Calculated properties

Ti3Pt2PdCu2Al (Amm2) | mBEEF | calculated band gap: 0.00 eV
TiAlB4 (P6/mmm), 1 + 1 superlattice | PET-MAD-S 1.6 (machine-learned potential) | elastic constant C44: 43.00 GPa | Poisson's ratio (Hill average): 0.263 | longitudinal speed of sound in a polycrystal: 9.416 km/s | transverse speed of sound in a polycrystal: 5.341 km/s | elastic Debye temperature: 870.4 K
ZnCo4Sc (F-43m), uniaxially strained by +4.5% along [111] | DFT-PBEsol | calculated band gap: 0.00 eV
GaZn2PdBa (Imm2), at 2 GPa | DFT-PBEsol | volume: 20.2 Å³/atom
HgTeSeS (C2/m) | rVV10 | volume: 27.4 Å³/atom
Hg3La2Ba (P4/mmm) | DFT-r2SCAN | density: 8.896 g/cm³ | mean distance to the nearest neighbour: 3.394 Å | lattice constant a: 3.972 Å | lattice constant c: 12.03 Å | mean distance from the Ba site to its 8 nearest neighbours: 3.637 Å
TiRuHfSi2 (I-4m2) | DFT-HSE06 | lowest optical phonon at the zone centre (negative if imaginary): 111.4 cm⁻¹
ZrSr6O8 (Fm-3m), uniaxially strained by +3% along [111] | rigid-ion Morse (force field) | volume: 18.0 Å³/atom
SnHgCuAgTe4 (I-4) | HSE12s | calculated smallest direct gap: 0.341 eV
Ni3PtO6 (R3), under biaxial strain of +1% in the (0001) plane | LDA+U | largest spin moment on one atom: 1.635 μB
GeSbS3 (R-3), using the GeSbSe3 cell parameters | SevenNet-l3i5+D3(BJ) (machine-learned potential) | lowest optical phonon at the zone centre (negative if imaginary): 37.70 cm⁻¹
cubic cesium silver bismuth chloride, under biaxial strain of -1.6% in the (001) plane | DFT (LDA) | calculated band gap: 1.27 eV; vs expt.: unstrained Cs2AgBiCl6 (Fm-3m): band gap = 2.5 eV (single crystal, diffuse reflectance)
PbZn2SrTeSe3 (Pm) | r2SCAN+rVV10 (remark: doubtful: it includes the strain energy of another functional's geometry) | energy of formation: -0.98 eV/atom
KRb3Se2 (P-4m2) | DFT-HSE06 | calculated band gap: 2.69 eV
Ga4PAs2Sb (P-42m) | GFN1-xTB (tight binding) | lowest optical phonon at the zone centre (negative if imaginary): 53.66 cm⁻¹
Al2Ga3InSb6 (Pmm2) | DFT-PBEsol | energy of formation: -0.10 eV/atom
Al3Ir2Y (P6/mmm) | MACE-MPA-0 (machine-learned potential) | lowest optical phonon at the zone centre (negative if imaginary): 76.78 cm⁻¹
Zn3Mg2Te5 (I-4m2), uniaxially strained by +0.75% along [110] | DFT-r2SCAN | lowest optical phonon at the zone centre (negative if imaginary): 35.04 cm⁻¹ | mean electronic relative permittivity: 6.546 | long-wavelength refractive index (mean over directions): 2.559
RbNaLi2Te2 (P4mm) | PBEsol on HSE06 bands+SOC | electron mobility at 300 K (mean over directions): 83.68 cm²/(V s) | electron mobility at 300 K (in the basal plane): 89.62 cm²/(V s) | electron mobility at 300 K (along c): 71.81 cm²/(V s)
Heusler Co2FeGe (Fm-3m) | DFT-HSE06 | density of states within about 0.2 eV of the Fermi level: 0.117 states/eV per atom | spin polarisation near the Fermi level: 99.88 % | largest spin moment on one atom: 3.309 μB
Ga3Ag (P4/mmm) | PET-OMAD-S (machine-learned potential) | volume: 17.3 Å³/atom
Nb2TaN3 (P63mc) | DFT-r2SCAN | density: 8.654 g/cm³ | mean distance to the nearest neighbour: 1.973 Å | lattice constant a: 3.163 Å | lattice constant c: 18.10 Å | mean distance from the Nb site to its 4 nearest neighbours: 2.081 Å
Cu2GeSTeSe (P21) | DFT-r2SCAN (remark: doubtful: the gap is so narrow that the bands may be inverted) | mean electron mass: 0.08 m_e
Ga2Ti6C (P-62m) | GAM | density of states within about 0.2 eV of the Fermi level: 0.625 states/eV per atom